1. SrC2-I: vdW-DF3-opt2 a-axis length 4.060 angstrom, c-axis length 6.768 angstrom [experimental value: a = 4.11, c = 6.68 Å (tetragonal)]
2. Li2SO4·H2O [P21]: vdW-DF2 a-axis length 5.512 angstrom, lattice constant b 4.918 angstrom, c-axis length 8.252 angstrom, β angle 107.57 ° [experimental value: a = 5.448, b = 4.834, c = 8.141 Å (single crystal, 90 K, single-crystal X-ray diffraction, on the paper's own axes)]